{"formula": "NaCl-type KBr", "case": "at 3 GPa", "xc": "PBEsol", "volume [Å³/atom]": 30.7, "measured": "KBr (Fm-3m) at ambient pressure: volume = 35.94 Å³/atom (diffraction)"}
{"formula": "AlLaGe", "sg": "I4_1md, no. 109", "case": "+2.4% biaxial strain in the (001) plane", "xc": "r2SCAN", "volume [Å³/atom]": 24.4, "measured": "unstrained AlLaGe (I41md): volume = 23.23 Å³/atom (diffraction)"}
{"formula": "hexagonal close-packed Lu", "xc": "MACE-MPA-0 (machine-learned potential)", "volume [Å³/atom]": 29.1, "measured": "volume = 29.50 Å³/atom (diffraction)"}
{"formula": "zinc-blende ZnO", "xc": "PET-OMAD-S+D3(BJ) (machine-learned potential)", "volume [Å³/atom]": 11.6, "measured": "ZnO (P63mc): volume = 11.90 Å³/atom (293 K, diffraction)"}
{"formula": "B1 CaSe", "case": "+1% uniaxial strain along [001]", "xc": "MACE-MPA-0+D3(BJ) (machine-learned potential)", "volume [Å³/atom]": 25.7}
{"formula": "ZnBa2N2", "sg": "I4/mmm, no. 139", "xc": "PET-OMat-S (machine-learned potential)", "volume [Å³/atom]": 23.2, "measured": "volume = 22.51 Å³/atom (diffraction)"}
{"formula": "tetragonal TiPbO3", "sg": "P4mm, no. 99", "xc": "optB88-vdW", "volume [Å³/atom]": 12.9, "measured": "volume = 12.62 Å³/atom (298 K, diffraction)"}
{"formula": "3C-SiC", "sg": "F-43m", "case": "+1.5% uniaxial strain along [111]", "xc": "r2SCAN", "volume [Å³/atom]": 10.5, "measured": "unstrained SiC (F-43m): volume = 10.35 Å³/atom (diffraction)"}
{"formula": "V3CdN", "sg": "Pm-3m", "xc": "PBEsol", "volume [Å³/atom]": 12.5}
{"formula": "antifluorite Rb2S", "sg": "Fm-3m", "case": "at 4 GPa", "xc": "r2SCAN+rVV10", "volume [Å³/atom]": 32.9, "measured": "Rb2S (Fm-3m) at ambient pressure: volume = 37.31 Å³/atom (diffraction)"}
{"formula": "ordered Sc0.5Ga0.5N", "sg": "R-3m, no. 166", "case": "+0.5% biaxial strain in the (0001) plane", "xc": "PBEsol", "volume [Å³/atom]": 10.3}
{"formula": "NbTi3C4", "sg": "Pm-3m, no. 221", "xc": "PBEsol", "volume [Å³/atom]": 10.2}